## Ba$_{2}$GaAl$_{4}$Si$_{3}$ (P$\bar{4}$m2, no. 115)
vdW-DF3-opt2 results
mean density of states in a window of roughly ±0.4 eV centred on E$_{F}$: 0.373 states/eV per atom

## (100) Sr$_{2}$TeH$_{2}$ surface (I4/mmm, no. 139), 8.2-Å-thick slab
PET-OMAD-S+D3(BJ) (machine-learned potential) results
surface energy γ: 1.1 J/m^2

## Ta$_{3}$Nb$_{13}$ (Amm2, no. 38), neutral Nb$_\text{Ta}$ defect (next to 6 Nb and 2 Ta), Ta-rich environment, 32 atoms per supercell
PET-OMat-S (machine-learned potential) results
ΔE$_{f}$: 0.0 eV

## (11$\bar{2}$0) Nb$_{2}$CSb surface (R$\bar{3}$m, no. 166), 11.4-Å-thick slab
PET-MAD-S 1.6 (machine-learned potential) results
surface energy γ: 1.9 J/m^2

## Ba$_{3}$Au$_{4}$ (R$\bar{3}$, no. 148)
HSE results
mean density of states in a window of roughly ±0.4 eV centred on E$_{F}$: 0.493 states/eV per atom

## Ti$_{3}$Ta$_{2}$NbRu$_{6}$ (I4mm, no. 107), neutral V$_\text{Ti}$ defect (site 3 of 3), simulation box of 24 atoms
r2SCAN+SOC results
mean density of states in a window of roughly ±0.4 eV centred on E$_{F}$: 0.539 states/eV per atom

## (100) CsNaZnS$_{2}$ surface (C2/c, no. 15), 10.0-Å-thick slab
SCAN results
remark: doubtful: it includes the strain energy of another functional's geometry
surface energy γ: 0.5 J/m^2

## hexagonal perovskite Ba$_{5}$Nb$_{4}$O$_{15}$
HSE results
volume: 14 Å³/atom
measured: volume = 14.28 Å³/atom (298 K, diffraction)

## MgV2O6 (C2/m), P substituting for O (5-fold site), 1 in 36
r2SCAN0 results
total magnetic moment per cell: 1 μB
maximum local spin moment: 0.968 μB

## CsYIn$_{2}$Cl$_{6}$ (R3, no. 146), neutral V$_\text{In}$ defect (site 1 of 2), simulation box of 30 atoms
HSE results
computed maximum bandgap in the neighbourhood of the Fermi energy: 2.930 eV
computed ε(lowest unoccupied) − ε(highest occupied): 0.703 eV
total magnetic moment per cell: 1 μB
maximum local spin moment: 0.435 μB

## KSnH (P$\bar{1}$, no. 2)
DFT-LDA results
computed maximum bandgap in the neighbourhood of the Fermi energy: 0.418 eV
computed ε(lowest unoccupied) − ε(highest occupied): 0.418 eV

## SrHI (P4/nmm, no. 129), 2D slab, 2-layer stack
HSE06+D3 results
separation of the outermost nuclei along the surface normal: 14.80 angstrom
avg. interlayer spacing: 9.013 angstrom

## (100) Mg$_{4}$AgCu surface (I422, no. 97), 16.2-Å-thick slab
v2-sregTM results
mean density of states in a window of roughly ±0.2 eV centred on E$_{F}$: 0.403 states/eV per atom

## Rb2PdF2Cl2 (Cmmm)
HISS results
computed ε(lowest unoccupied) − ε(highest occupied): 4.253 eV

## Fe5Si3 (P63/mcm), Cu substituting for Si, 1 in 12
MACE-MPA-0 (machine-learned potential) results
substitutional energy: 2.1 eV

## Au3Cu (Pm-3m), (311) surface, 4.8 Å film
r²SCAN results
surface energy γ: 1.1 J/m^2